Computed values

HSE run on zinc blende AlSb, (001) in-plane biaxial strain of -1.2% (remark: without LO-TO splitting) finished: top zone-centre optical mode = 326 cm-1; vs experimental value: unstrained AlSb (F-43m): highest zone-centre phonon = 319 cm⁻¹ (infrared reststrahlen reflectivity)